Computed values

Formula	Symmetry	System	Functional	Volume per atom [Å³ per atom]	expt.
intermetallic VMnGa	I4mm	-	GGA-PBEsol	12.3	-
Sr2ZnCdO2Te2	Cm	-	GGA-PBEsol	24.3	-
Ga2AsSb	I-42d	-	r²SCAN	25.6	-
V4B2SnGe	P-6m2	-	SCAN	13.0	-
tantalum molybdenum vanadium sulfide Ta$_2$MoVS$_8$	Pmm2	-	rVV10	19.3	-
Al4 As3 P1	C2/m	-	PET-OMat-S (machine-learned potential)	18.0	-
gold silicide Au$_5$Si	P$\bar{6}$2m	-	r²SCAN	17.1	-
Mo2 S3 Se1	Pm	-	vdW-DF3-opt1	18.2	-
Cl2 Fr2 I3 Na3	Cm	-	HSE	39.9	-
HfNiBi	F-43m	-	mBEEF	19.4	-
La2Zn2AsSbO2	P4mm	-	HSE	20.3	-
intermetallic Ta$_2$Sn	I4/mmm	-	GGA-PBEsol	18.6	-
spinel magnesium orthogermanate	-	-	BLYP	10.6	volume 10.01 Å³/atom (diffraction)
magnesium mercury zinc oxide Mg$_2$HgZn$_2$O$_5$	R3m	-	CHGNet 0.3.0+D3(BJ) (machine-learned potential)	13.2	-
vanadium molybdenum telluride V$_2$MoTe$_6$	C2/m	-	r2SCAN+D3(BJ)	25.0	-
Au3Cu5	Cmmm	at 12 GPa	r2SCAN+SOC	12.9	-
As2 Ga4 N1 P1	Amm2	-	GGA-PBEsol	18.9	-
zinc aluminum gallium oxide Zn$_2$Al$_3$GaO$_8$	R$\bar{3}$m	-	MACE-MPA-0 (machine-learned potential)	10.0	-
As1 Co4 La2 Sb3	Amm2	-	MACE-MPA-0 (machine-learned potential)	19.7	-
cadmium mercury selenide Cd$_2$HgSe$_3$	P$\bar{4}$m2	-	r²SCAN	29.1	-
Bi3 Br2 I1 Sr6	C2/m	-	SevenNet-l3i5 (machine-learned potential)	38.4	-
intermetallic YRu	Pm$\bar{3}$m	-	HSEsol+SOC	18.8	-
intermetallic Zr$_2$AuZn	P4mm	-	r²SCAN	19.3	-
intermetallic Sr$_4$ZnCdBi$_4$	Cm	+1.2% biaxial strain in the (001) plane	r²SCAN	35.2	-